When copper zinc silicon selenide in Pmn2_1, orthorhombic (at a pressure of 1.5 GPa) is calculated with DFT (PBEsol), the median energy of optical transitions is 4.351 eV.
When CuPdN2 in I-42d, tetragonal is calculated with AM05, the mean density of states in a window of roughly ±0.2 eV centred on EF is 0.683 states/eV per atom.
We ran r2SCAN meta-GGA on Ta2Ru5Co in P4/mmm, tetragonal (under biaxial strain of -3% in the (100) plane) and found that its mean density of states in a window of roughly ±0.2 eV centred on EF is 1.027 states/eV per atom, its strain energy Es is 29.71 meV atom⁻¹ and its avg. in-plane stress (+ = tension) is -11.36 GPa.
We ran r2SCAN meta-GGA on Hg2Mg2SeTe3 in P3m1, trigonal and found that its crystallographic density Dx is 5.705 g/cm³, its average nearest-neighbor distance is 2.756 angstrom, its cell length a is 4.545 angstrom, its unit-cell edge length c is 14.83 angstrom and its average distance from the Mg site to its 4 nearest neighbors is 2.788 angstrom.
We ran HSE06 hybrid DFT on NaPbTiBiO6 in F-43m, cubic and found that its formation energy per atom is -1.7 eV per atom.
When SrPb2Br6 in R-3m, rhombohedral (at the lattice parameters of CaPb2Br6) is calculated with r2SCAN+rVV10 (remark: doubtful), the hole eff. mass (directional harmonic avg.) is 1.249 m₀.
We ran PET-OMat-S+D3(BJ) (machine-learned potential) on C5N4 in R3c, rhombohedral (at a pressure of 3 GPa) and found that its cell volume per atom is 12 Å³ per atom.
When GaSeS in P1, triclinic is calculated with HSE06 hybrid DFT, the theoretical bandgap energy is 1.9 eV.
When Fe3Ni5 in P4/mmm is calculated with PET-OMat-S (machine-learned potential) (remark: without LO-TO splitting), the highest-frequency Γ mode without LO–TO splitting is 286 cm-1.
When 2H-barium nickelate in P6_3/mmc, hexagonal (under biaxial strain of -1% in the (11-20) plane) is calculated with HSE06 hybrid DFT, the cell volume per atom is 13 Å³ per atom. Experimentally, unstrained BaNiO3 (P63/mmc) has a volume of 13.20 Å³/atom (diffraction).
When P3Se4 in R-3m, rhombohedral is calculated with HSE06 hybrid DFT (remark: doubtful: it includes the strain energy of another functional's geometry), the formation energy per atom is 0.3 eV per atom.
We ran TM on Ta5VPt2 in P-4m2, tetragonal (AFM, alternating (100) planes) and found that its mean density of states in a window of roughly ±0.4 eV centred on EF is 1.015 states/eV per atom and its largest on-site spin moment is 0.470 μB.
We ran HSE06 hybrid DFT on Sc3GaAl2N6 in Cm, monoclinic (-1.6% uniaxial deformation along [001]) and found that its theoretical bandgap energy is 3.5 eV.
When PZO in Amm2, orthorhombic (-0.75% uniaxial deformation along [001]) is calculated with DFT (PBEsol), the theoretical bandgap energy is 2.6 eV.
When Ta2ZrTiSi4 in Pm, monoclinic is calculated with PET-OMAD-S (machine-learned potential) (remark: without LO-TO splitting), the highest-frequency Γ mode without LO–TO splitting is 442 cm-1.
When Ti10TaNb in C2/m, monoclinic (under biaxial strain of +1.2% in the (001) plane) is calculated with r2SCAN meta-GGA, the cell volume per atom is 18 Å³ per atom.
We ran DFT-LDA on SrPt2O6 in P-31m, trigonal and found that its formation energy per atom is -1.4 eV per atom.
When CsHBr2 in I4/mcm is calculated with WC (remark: doubtful), the hole eff. mass (directional harmonic avg.) is 1.105 m₀.
When Cd2InSbO6 in R3, rhombohedral is calculated with optPBE-vdW, the cell volume per atom is 13 Å³ per atom.
When FePt2Ni in P4/mmm, tetragonal (+6.75% [110]/[001] shear strain) is calculated with r2SCAN meta-GGA, the theoretical bandgap energy is 0.0 eV.
We ran DFT (PBEsol) on BaSr2Lu2O6 in I4/mmm and found that its me* is 1.13 m₀.
We ran PET-OMat-S (machine-learned potential) on CoIrAl in F-43m, cubic and found that its formation energy per atom is -0.1 eV per atom.
We ran PET-OMAD-S+D3(BJ) (machine-learned potential) on ScSCl in Pmmn, orthorhombic and found that its incompressibility is 38 GPa.
When NbCo6Cu5 in Cmmm, orthorhombic is calculated with DFT (PBEsol), the mean density of states in a window of roughly ±0.4 eV centred on EF is 1.132 states/eV per atom, the spin polarization near the Fermi level is -60.96 %, the VRH shear modulus G is 78.79 GPa, the Young's modulus (Voigt–Reuss–Hill average) is 209.4 GPa, the largest on-site spin moment is 1.282 μB and the Poisson's ratio νH in the Hill approximation is 0.329.